Calculated properties

MoO3 (Pna21)
functional: r2SCAN
percent change in lattice parameter a per 1% change in volume: 0.35
percentage b-axis strain at 1% volumetric strain: 0.53
percent expansion of the c axis for 1% volume expansion: 0.12

6R-tantalum(IV) sulfide (R3m)
functional: r²SCAN+rVV10
remark: has imaginary modes; without LO-TO splitting
top zone-centre optical mode: 395 cm^-1
measured: TaS2 (2H, P63/mmc): highest zone-centre phonon = 400 cm⁻¹ (Raman spectroscopy)

Ag2Sc2HfS6 (silver scandium hafnium sulfide) (P-31m), mobile holes (h⁺)
functional: r²SCAN + spin-orbit coupling
remark: The undoped crystal's own electrons and holes change the coefficient by 10 μV/K or more up to 10¹⁸ per cm³ at 900 K, and the second set's often at heavier doping and lower temperature too. Those values hang on the gap, and on giving electrons and holes the same relaxation time. r2SCAN usually makes a gap too narrow. HSE06 gives these bands a gap of 1.82 eV
absolute Seebeck coefficient S(T = 600 K) at doping level N = 1e+18 cm⁻³: 697 uV/K
absolute Seebeck coefficient S(T = 600 K) at doping level N = 1e+19 cm⁻³: 499 uV/K
absolute Seebeck coefficient S(T = 600 K) at doping level N = 1e+20 cm⁻³: 301 uV/K
absolute Seebeck coefficient S(T = 600 K) at doping level N = 1e+21 cm⁻³: 110 uV/K

MoCl3 (molybdenum trichloride) (P-31c)
functional: r²SCAN+U+rVV10
298 K rms displacement ⟨u_c²⟩^(1/2) of molybdenum atoms: 0.121 Å
298 K rms displacement ⟨u_⊥c²⟩^(1/2) of molybdenum atoms: 0.108 Å
298 K rms displacement ⟨u_c²⟩^(1/2) of chlorine atoms: 0.136 Å
298 K rms displacement ⟨u_⊥c²⟩^(1/2) of chlorine atoms: 0.130 Å

Ba5PtSe4 (barium platinum selenide) (I4/mmm)
functional: r²SCAN+rVV10
one-dimensional rms displacement of Ba atoms at 0 K: 0.040 Å
one-dimensional rms displacement of Pt atoms at 0 K: 0.042 Å
one-dimensional rms displacement of Se atoms at 0 K: 0.046 Å

C12H16K2N12O16Zn (C2/m)
functional: r²SCAN and r²SCAN+rVV10
largest ω_LO among the polar modes: 3490 cm^-1

F4H8N2OV (Pna2_1)
functional: r²SCAN+U+rVV10
remark: without LO-TO splitting
top zone-centre optical mode: 3456 cm^-1

TaCo2B4 (Immm)
functional: r2SCAN
dω/dP of the highest-frequency phonon: 3.8 cm-1/GPa
mode gamma of the highest-energy phonon: 1.42
lowest Grüneisen parameter among modes from 50 cm-1 upward: 1.38
K: 312 GPa